compound, space group, system, method, remark, result, expt.
FeRuBi2O6, R3, "neutral Li_i, calculated in a cell of 30 atoms", GGA-PBE, not the ground state, N(E) within ~0.4 eV of E_F 0.506 states/eV per atom; spin polarisation near the Fermi level -24.86 %; total magnetic moment per cell 14.2 Bohr magnetons; maximum spin magnetic moment on a single atom 3.358 Bohr magnetons, -
SnSi2Ge3, I-4m2, "C substituting for Ge (next to 2 Si and 2 Sn), under +1% of biaxial strain in the (001) plane, 1 in 15", HSE06@PBE, -, calculated widest band gap in the vicinity of the Fermi level 0.475 eV; calculated E_gap (HOMO-LUMO) 0.475 eV, -
(11-20) ZnMgSSe surface, R3m, 4.0 Å thick film, PBE+D3(BJ), -, calculated E_gap 3.07 eV, -
(010) Al2GaP3 surface, Cc, 5.8 Å thick film, GGA-PBE, -, mean NN distance 2.354 Å; z_max − z_min of the slab's atomic positions 4.266 Å; minimum nearest-neighbour distance 2.337 Å, -
AlBNSb, P-6m2, -, PBE+D3(BJ), doubtful, c lattice constant 6.134 Å, -
Cd2ZnS3, C2, "(100) surface, 12.0 Å film", Stillinger-Weber (force field), -, surface energy γ 1.00 J m⁻², -
(11-20) Y2C electride surface, -, 9.0 Å thick film, GGA-PBE, -, N(E) within ~0.2 eV of E_F 1.013 states/eV per atom, -
Cd3Hg3S2Se4, P3m1, "neutral Hg vacancy (site 2 of 3), 36-atom cell, from the pure elements", r²SCAN, -, ΔE_f 2.23 eV, -
Ti2ZrN2O, I4mm, -, BLYP, -, N(E) within ~0.2 eV of E_F 0.542 states/eV per atom, -
AlNiAg, I4mm, -, r²SCAN, -, calculated E_gap 0.00 eV, -
Sc2Ni2Sn, P4/mbm, -, GGA-PBEsol, -, volume per atom 16.5 Å³ per atom, volume 17.00 Å³/atom (diffraction)
MoW3GeSi7, Pm, "Al_Si (site 6 of 7), 14.3% Al substitution", r²SCAN, -, a-axis length 4.588 Å; unit cell dimension b 4.560 Å; c lattice constant 7.919 Å; average of the 10 shortest interatomic distances from the doping site 2.656 Å; change in cell volume per atom 1.343 %, -
Pd2LaAs2, Fmmm, -, vdW-DF-cx, -, N(E) within ~0.4 eV of E_F 0.356 states/eV per atom, -
Th2S3-type Ti2O3, Pnma, "(001) surface, 8.1 Å film", GGA-PBE, doubtful: it includes the strain energy of another functional's geometry, surface energy γ 1.80 J m⁻², -
Ag3Pt, Pm-3m, -, r²SCAN, -, volume per atom 16.7 Å³ per atom, -
Ta2C, -, "(10-10) film, approx. thickness 11 Å, Nb instead of the outermost Ta", GGA-PBEsol, -, mean NN distance 2.146 Å; vertical height h between the lowest and highest atoms 9.381 Å; distance from a substituent to the closest unsubstituted atom of the slab 2.095 Å, -